Task: estimate the scalar-relativistic r2SCAN result for an isolated pair of neutral C and Co atoms (lowest electronic state found, spin-unrestricted).
Answer: S² expectation value at an internuclear distance of 1.4 Å 0.75

Task: estimate the r2SCAN-D4//PBE0-D3(BJ) result for the gas-phase reaction Al(MeCp)(CH3)2 → Al(CH3)2 + MeCp (remark: not checked against measurements).
Answer: reaction enthalpy at 298 K 308.3 kJ/mol

Task: estimate the ωB97M-V//ωB97X-D3(BJ) result for the gas-phase dissociation ReO(NMe2) → Re(NMe2) + O (remark: not checked against measurements).
Answer: dissociation energy at 0 K 6.74 eV

Q: What does PBEsol ΔSCF on r2SCAN+rVV10 geometries give for an O atom (bonded to C and Al; accepting 2 H bonds from O) of intact adsorbed AlMe2(OiPr) on low-cristobalite SiO2 (101) facet terminated by single silanols at 4.9/nm² (adsorption density 0.61 nm⁻²) (remark: its lab check passed, but had no case like this)?
A: The O 1s binding energy (referenced to the vacuum level of the adsorbate-free surface, calibrated to one measured line) is 536.98 eV and the O 1s BE shift from the substrate signal is -0.96 eV.

Task: estimate the dielectric-dependent range-separated hybrid r2SCAN result for adsorbed Ni atom (Ni_ad) on free-standing monolayer 1T-HfS2 (remark: such values missed their lab check).
Answer: double donor level (2+/+) above E_v 0.60 eV, double donor level (2+/+) below E_c 2.46 eV, (+2/+1) charge transition level relative to the vacuum level -6.90 eV, donor level (+/0) above E_v 1.48 eV, donor ionization energy (+/0) 1.58 eV and (+1/0) charge transition level relative to the vacuum level -6.02 eV

Q: What does PBEsol ΔSCF on r2SCAN+rVV10 geometries give for a C atom (in CO; bonded to O, and to Ni of the surface) of reacted Ni(CO)4 (split into C3NiO3 (on Ni and Si) and CO (on Ni)) on clean NiSi(010) surface (indexed in Pnma with b as the shortest axis) (adsorption density 0.89 nm⁻²) (remark: not checked against measurements; the thin slab distorts; the surface is metastable, as it has a lower form; other products may be lower)?
A: The binding-energy shift ΔE_b of the C 1s photoemission peak after adding the work function of the surface without adsorbates, taking C attached to O and Ni in gas-phase Ni(CO)4 as zero is -3.04 eV.

Q: What does ωB97M-V//ωB97X-D3(BJ) give for the formation of the TaO⁺/O⁻ ion pair in electron collisions with free TaO2 molecules (remark: not checked against measurements)?
A: The 0 K thermochemical threshold energy is 13.11 eV.

Task: estimate the r2SCAN+rVV10 result for the band of the rock of CH3 bonded to N (mixed with the antisymmetric deformation of CH3 bonded to N; the highest in wavenumber of 3 such; one mode per cell) at the reacting site after the step SiMe3(NMe2) → SiMe3* + NMe2* on bare α-Al2O3(0001) (1.4 nm² cell) (remark: such values missed their lab check in r2SCAN+rVV10; the product may have lower forms).
Answer: wave number (harmonic) 1278 cm^-1

Task: estimate the rev-vdW-DF2 on r2SCAN+rVV10 geometries result for single K atom on a freestanding h-BN sheet, one layer thick, with one N atom removed (remark: not checked against measurements).
Answer: E_a for penetration of the sheet from above, from the landing site 7.53 eV and permeation barrier through the sheet from the lower side, relative to the adsorption site where the atom lands 7.53 eV

Task: estimate the r2SCAN+rVV10 result for the reaction Ru(hfac)2* → Ru(hfac)2(g) at the added Ru atom (originally bonded to 3 Ru) on (0001) surface of ruthenium with one adatom (simulation cell with a 1.57 nm² cross-section parallel to the surface) (remark: not checked against measurements).
Answer: etch product desorption energy 5.70 eV

Q: What does ωB97X-D3(BJ) give for gaseous Ir(NH2)⁺ (quartet, cation of: amidoiridium)?
A: The Hirshfeld atomic charge of Ir is 0.76 e, the Hirshfeld fragment charge of the amide (NH2) ligand is 0.24 e, the Hirshfeld N_α − N_β for the Ir atom is 2.46 and the Hirshfeld-integrated spin density on the amide (NH2) ligand is 0.54.

Task: estimate the HSE06 ΔSCF result for an O atom (bonded to 1 H at 1.02 Å and 2 In at 2.09 to 2.29 Å; bonded to the added H; 0.9 Å into the amorphous In3GaZn2O8 from the interface) at an O vacancy with added 2 H (charge +4; 2.0 Å into the amorphous In3GaZn2O8 from the interface) in a stack of amorphous Al2O3 on amorphous In3GaZn2O8 (remark: atoms' shifts narrowly missed their lab check; one small model of the interface; includes a wider rearrangement of the stack; the passivant doesn't stay bonded at the defect).
Answer: oxygen 1s binding energy minus its average over the interior of the amorphous In3GaZn2O8 lacking the defect 2.19 eV

Q: What does B2GP-PLYP-D3(BJ)//ωB97X-D3(BJ) give for the gas-phase dissociative ionization e⁻ + Hacnac → CH3NHC(CH)CH3⁺ (rearranged) + CH3CO + 2 e⁻ (parent molecule: 4-methylamino-3-penten-2-one) (remark: this method's mean absolute error is over its lab check's limit)?
A: The 0 K thermochemical threshold energy is 9.25 eV.

Q: What does r2SCAN ΔSCF on r2SCAN+rVV10 geometries give for a Si atom (bonded to N and 3 C; one of 2 alike) of intact adsorbed SiMe3(NHSiMe3) on bare (-111) surface of monoclinic HfO2 (adsorption density 0.76 nm⁻²) (remark: its lab check passed, but had no case like this; at best metastable, as a reacted form is lower)?
A: The Si 2p3/2 binding energy (referenced to the vacuum level of the adsorbate-free surface, calibrated to one measured line) is 106.38 eV.

Q: What does HSE06 on r2SCAN+rVV10 geometries give for an Al_Hf + V_O complex at the (110)-plane 180° domain wall in Pca2₁ orthorhombic HfO2 (with the tetragonal pattern reversed and the polar layers in register, charge +1, defect at (0, 0, 0) and (0.25, -0.25, 0.25) of the non-polar parent's cell, 3-fold O site, one defect per 73 Å² of wall) (remark: not checked against measurements; uncorrected for its images' field, which can attract the wall)?
A: The defect–domain-wall binding energy (positive = attractive) is 0.848 eV and the abs(E_domain 1 − E_domain 2) of the defect is 0.002 eV.

Task: estimate the LAK on r2SCAN geometries result for an O atom (bonded to 3 In; 3.23 Å from the defect) at an O vacancy holding one H (charge +1; as H on metal; the missing O was bonded to 1 In, 1 Ga and 1 Zn; nearest metals Ga at 2.0 Å, Zn at 2.0 Å, In at 2.5 Å, Zn at 3.2 Å and In at 3.4 Å) in amorphous InGaZnO4 (remark: such values missed their lab check; a learned potential made the glass).
Answer: ¹⁷O quadrupolar coupling constant C_Q 4.66 MHz

Q: What does optB88-vdW//rev-vdW-DF2 give for the reaction MoH2Cp2* + O* → MoH2(cyclo[CCHCHCHCH])(Cp)* + OH* on Mo(110) (remark: this method puts whole depositions too far uphill)?
A: The surface reaction energy ΔE, each adsorbate in its own cell is -1.23 eV.

Task: estimate the HSE06 on r2SCAN geometries result for the F-43m phase of SiGe with Al-for-Si substitution at 6.25% of the Si positions (doping level 1.5×10²¹ cm⁻³) (ordered alloy, neutral dopants in a periodic supercell, undoped r2SCAN lattice parameters, without SOC) (remark: not checked against measurements).
Answer: number of mobile holes per impurity atom 1 and computed intrinsic band gap of the host material 1.091 eV

Task: estimate the LDA on r2SCAN+rVV10 geometries result for a shorted thin-film capacitor of wurtzite-structured GaN(0001) with Ti-terminated TiC(111) as top and bottom electrodes (8 cation layers thick, rock-salt TiC strained to match the film, abrupt interfaces, single domain) (remark: the same calculation in HSE06 missed its lab check; a band edge is near the Fermi level in r2SCAN+rVV10, so carriers may spill into the film; in GaN, electron barriers came out too high and hole barriers too low).
Answer: electron barrier height for polarization directed away from the interface -0.02 eV, electron barrier height for polarization directed toward the interface 0.77 eV, hole SBH at the interface on the tail side of the polarization vector 1.99 eV and E_F − E_V at the interface that the polarisation points towards 1.19 eV

Task: estimate the HSE06 on r2SCAN geometries result for an O atom (bonded to 3 In and 1 Zn; 3.19 Å from the defect) at an O vacancy (charge 0; the missing O was bonded to 3 In and 1 Ga; nearest metals In at 2.0 Å, In at 2.1 Å, In at 2.3 Å, Ga at 2.6 Å and In at 3.5 Å) in amorphous In-Ga-Zn oxide (In:Ga:Zn = 5:1:3) (remark: such values missed their lab check; a learned potential made the glass; it may ionize in a larger cell).
Answer: ¹⁷O quadrupolar coupling constant C_Q 1.87 MHz

Q: What does r2SCAN give for TaN (P-6m2, no. 187) (structure type WC, tensile axis ∥ [2-1-10], other σ_ij = 0)?
A: The Ta-N bond length (most elongated bond of this type) under a tensile strain of 12.5% is 2.325 Å, the Ta-N bond length (most elongated bond of this type) under a tensile strain of 15% is 2.345 Å, the Ta-N bond length (most elongated bond of this type) under a tensile strain of 17.5% is 2.366 Å, the Ta-N bond length (most elongated bond of this type) under a tensile strain of 20% is 2.388 Å, the Ta-N bond length (most elongated bond of this type) under a tensile strain of 22.5% is 2.409 Å and the Ta-N bond length (most elongated bond of this type) under a tensile strain of 25% is 2.426 Å.

Q: What does rev-vdW-DF2 give for AlHBr2 adsorbate on Al3Ta(110), Al-terminated?
A: The zero-point energy change on adsorption (ΔZPE) is 0.03 eV, the adsorbate net charge from Bader charge analysis is -0.97 e, the work function shift on adsorption at 1 adsorbate per 1.4 nm² is 0.31 eV and the upper end of the adsorbate's harmonic vibrational spectrum is 1268 cm^-1.

Task: estimate the r2SCAN+rVV10 result for atomic N adsorbed on bare GaN(10-10) (coverage 1.01 per nm²) (remark: not checked against measurements; at best metastable, as a reacted form is lower in r2SCAN+rVV10; a bond of the surface opens).
Answer: energy of adsorption, negative when adsorption is favorable -2.36 eV and adsorption energy relative to ½ N2 2.44 eV

Q: What does RPBE give for an O vacancy near the interface of orthorhombic Hf0.5Zr0.5O2(100) on amorphous SiO2 (5.0 Å into the amorphous SiO2 from interface 1, total charge 0, reaction: Si-Si + H2O → Si-OH + H-Si) (remark: one path at one site in one model; may include a change elsewhere in the stack; the products have a lower arrangement; not checked against measurements)?
A: The backward barrier is 2.30 eV.

Task: estimate the CCSD(T)//ωB97X-D3(BJ) result for gaseous Pt(OH)2 (name: dihydroxoplatinum) (remark: not checked against measurements; a ground state's spin is unsure).
Answer: vertical ionization energy 9.72 eV, adiabatic ionisation energy 9.53 eV, VEA 2.35 eV and electron affinity (adiabatic) 2.62 eV

Q: What does r2SCAN give for C14 ScOs2?
A: The lattice parameter a is 5.1806 Å and the c lattice constant is 8.5263 Å.
As measured, it has a = 5.179, c = 8.484 Å (hexagonal Laves C14, MgZn2-type, 300 K, powder XRD).

Task: estimate the detailed balance with unit sticking on r2SCAN+rVV10//rev-vdW-DF2 result for SiH2I2(ads) on IrSi(011) (b < a < c setting) with outermost Si layer (remark: the same calculation in rev-vdW-DF2 missed its lab check on binding energies; some starts fell apart, so it may be short-lived).
Answer: log10 k_des(200 °C) in s⁻¹ 8.1, log10 k_des(300 °C) in s⁻¹ 9.5 and log10 k_des(400 °C) in s⁻¹ 10.5

Task: estimate the r2SCAN+rVV10 result for ZrO2 with the monoclinic P21/c structure and dual cation substitution by Ga (3.12%) and Ta (3.12%) (cell and ions relaxed to zero stress, single Zr30GaTaO64 SQS cell).
Answer: effective CN of O 3.4 and average bond length of O 2.133 Å

Q: What does LDA give for wurtzite ZnO:Ga with 8.33% cation-site substitution and 4.17% of cation sites vacant for charge compensation (cell and ions relaxed to zero stress, single Zn42Ga4O48 SQS cell) (remark: not checked against measurements)?
A: The open-circuit LA velocity along c, v_L^D is 6.25 km s⁻¹.

Task: estimate the ωB97M-V//ωB97X-D3(BJ) result for the gas-phase dissociation Te(SiMe3)F⁺ → Te(SiMe3) + F⁺ (remark: not checked against measurements).
Answer: dissociation energy at 0 K 12.87 eV

Q: What does r2SCAN-D4//ωB97X-D3(BJ) give for the gas-phase ion-pair formation e⁻ + SiMe(OEt)3 → SiMe(OEt)2⁺ + OEt⁻ + e⁻ (remark: not checked against measurements)?
A: The 0 K thermochemical threshold energy is 9.23 eV.

Q: What does LAK on r2SCAN geometries give for an In atom (neighbours O at 2.08, 2.13, 2.15, 2.24 and 2.26 Å; nearest metal Zn at 3.05 Å; 5.62 Å from the defect) at an O vacancy (charge +1; the missing O was bonded to 2 In and 2 Zn; nearest metals In at 2.0 Å, Zn at 2.2 Å, Zn at 2.6 Å, In at 3.2 Å and In at 3.5 Å) in amorphous 4:2:3 indium-gallium-zinc oxide (remark: a learned potential made the glass; it may ionize in a larger cell; this form is never the stable one in HSE06)?
A: The s-like net spin within the atom's PAW radius is 0.011 electrons, the atomic p spin population (PAW sphere) is 0.006 electrons and the d-orbital spin population in the atom's PAW sphere is 0.004 electrons.